With r2SCAN, we obtain for dysprosium nickel boride (DyNi4B) (P6/mmm, #191) an atomic volume of 12.1 A^3/atom. With r2SCAN, we obtain for radium iron arsenide (RaFe2As2) (I4/mmm, #139) an atomic volume of 22.5 A^3/atom. With r2SCAN, we obtain for beryllium cobalt sulfide (Be4Co3S7) (R3m, #160) an atomic volume of 15.9 A^3/atom. Calculations on cubic SrMnO3 with r2SCAN yield an atomic volume of 10.9 A^3/atom. In experiments on SrMnO3 (P63/mmc), the volume is 11.64 Å³/atom (diffraction).